DFT results

tetragonal Mg$_{3}$AgIn$_{12}$ (space group P4/mmm) was studied in DFT (r2SCAN), where its K$_{0}$ equals 47 GPa.

Na2Ca(CO3)2 (space group R-3) was studied in DFT (r2SCAN), where its atomic volume equals 11.9 Å³ per atom. In the lab, Na2Ca(CO3)2 (Pbca) shows a volume of 12.20 Å³/atom (296 K, diffraction).

Within DFT (r2SCAN), tetragonal ordered Mn$_{2}$NiGe$_{0.5}$Si$_{0.5}$ (space group P$\bar{4}$m2) is found to have a color coordinate L* of 76, a color coordinate a* of 2, a CIELAB b* of 0.00 and a chroma (C*$_{ab}$) of 2.

Within DFT (r2SCAN), hexagonal Zr$_{5}$Bi (space group P$\bar{6}$2m) is found to have a formation enthalpy of -0.10 eV per atom.

hexagonal TiCrB$_{4}$ (space group P6/mmm) was studied in DFT (r2SCAN), where its net magnetization equals 0.33 μB/atom.

Within r2SCAN shifted to the HSE06 gap, Ba3SnGe2O8 (space group P-3m1) is found to have an energy at which direct absorption first reaches 1 per micrometre of 3.96 eV, a calculated absorption threshold measured from the band-gap energy of 0.49 eV, an energy at which direct absorption first reaches 10 per micrometre of 3.96 eV, a 589 nm absorption coefficient due to k-conserving transitions of 0.00 per μm and a η$_{max}$ of an ideal 0.5 μm thick solar cell (direct transitions only) of 0.0 %.

tetragonal EuNi$_{9}$In$_{2}$ (space group P4/mbm) was studied in DFT (r2SCAN), where its logarithmic volume derivative of the magnetic moment equals 0.69 and its bulk modulus equals 143 GPa.

tetragonal WNi$_{9}$Al$_{2}$ (space group P4/mmm) was studied in DFT (r2SCAN), where its K$_{0}$ equals 222 GPa.